DFT results

rhombohedral Sb2Te3 | MACE-MPA-0+D3(BJ) (machine-learned potential) | volume per atom: 31.5 Å³ per atom [experiment: volume 31.24 Å³/atom (diffraction)]
tetragonal CuTa2W2 (space group I4/mmm) | MS-B86bl | volume per atom: 15.8 Å³ per atom
Mg6SiO8 (space group Fm-3m) | r²SCAN | volume per atom: 9.6 Å³ per atom
tetragonal Al5Co4Pt (space group P4/mmm) | MACE-MPA-0 (machine-learned potential) | volume per atom: 12.2 Å³ per atom